Calculated properties

Crystal	Space group	System	observed	Theory	Remark	Result
NaScAg2Cl6	R3	at 6 GPa	-	DFT (PBEsol)	doubtful	electron effective mass 2.45 m_e
AuAsSe4	C2/c, No. 15	-	-	OFR2	doubtful: it includes the strain energy of another functional's geometry	formation energy 0.04 eV/atom
wolframite-type VInO4	P2/c, No. 13	+0.8% biaxial strain in the (001) plane	-	DFT (PBEsol)	-	electron effective mass 2.16 m_e
Nb4Ba2LiNaO12	I4/mmm, No. 139	-	-	r2SCAN meta-GGA	-	density of states within about 0.4 eV of the Fermi level 0.179 states/eV per atom
In5AlN5As	P-6m2, No. 187	-	-	DFT-LDA	doubtful: it includes the strain energy of another functional's geometry	formation energy 0.33 eV/atom
BaYMn4P4	P4/mmm	at 4.5 GPa	-	DFT (PBEsol)	-	volume 15.3 Å³/atom
Cu5BiO5	C2/m	-	-	DFT (PBEsol)	-	calculated band gap 0.00 eV
SiO2	P212121, No. 19	-1% biaxial strain in the (001) plane	SiO2 (P212121): a = 7.09, b = 7.22, c = 7.3 Å (diffraction, on the paper's own axes); unstrained SiO2 (β-tridymite, P212121): density 2.239 g/cm³ (428 K)	DFT (PBEsol)	-	lattice constant a 6.965 Å; lattice constant b 7.064 Å; lattice constant c 7.123 Å; density 2.278 g/cm³; mean distance to the nearest neighbour 1.620 Å; shortest distance from O to its first shell of neighbours 1.620 Å
Mo4Ru3Co	I4/mmm	-	-	DFT (PBEsol)	-	formation energy 0.05 eV/atom
MoTaN	P4/nmm, No. 129	+2% uniaxial strain along [001], other dimensions held	-	vdW-DF3-opt2	-	density of states within about 0.2 eV of the Fermi level 0.268 states/eV per atom
MgCd3Te4	I-42m	-	-	r2SCAN meta-GGA	-	electron effective mass 0.13 m_e
BaTa7O9	P4/mmm	-	-	rSCAN	-	calculated band gap 0.00 eV
Zr4Ca4O11	Amm2, No. 38	-	-	DFT (PBEsol)	-	volume 13.8 Å³/atom
Zn3FeHf4	P4/mmm, No. 123	spins ferromagnetic	-	HSE12s	-	calculated band gap 0.00 eV
SnAl2Rh2	P-3m1, No. 164	-	-	r2SCAN+SOC	-	formation energy -0.68 eV/atom
InCs2I5	P4/mmm, No. 123	-	-	r2SCAN+SOC	-	calculated smallest direct gap 1.126 eV
Al4CoCu5	P4/mmm, No. 123	-	-	DFT (PBEsol)	-	density of states within about 0.2 eV of the Fermi level 0.489 states/eV per atom; spin polarisation near the Fermi level -32.03 %; largest spin moment on one atom 1.132 μB
NaO2I	C2/c	-	-	DFT (PBEsol)	without LO-TO splitting	highest zone-center phonon 626 cm-1
Ta2PdS6	C2/m	+1.5% biaxial strain in the (001) plane	-	rVV10	-	density of states within about 0.2 eV of the Fermi level 0.102 states/eV per atom; energy relative to the unstrained cell 3.072 meV/atom; mean in-plane stress, positive in tension 1.656 GPa
Pb3SeTe2	P-3m1, No. 164	-	-	r2SCAN-L	-	calculated band gap 0.84 eV
ZrSSe	-	sheet	-	DFT-LDA	doubtful	ionization potential 6.60 eV
SnLa4AsTe2	P2/m, No. 10	-	-	DFT-LDA	-	density of states within about 0.2 eV of the Fermi level 0.342 states/eV per atom
Ga2AlP3	Cm	-	-	r2SCAN meta-GGA	-	shortest distance from Al to its first shell of neighbours 2.358 Å; longest distance from Al to its first shell of neighbours 2.376 Å
NiIr	I41/amd, No. 141	-	-	DFT (PBEsol)	-	elastic Debye temperature 427.6 K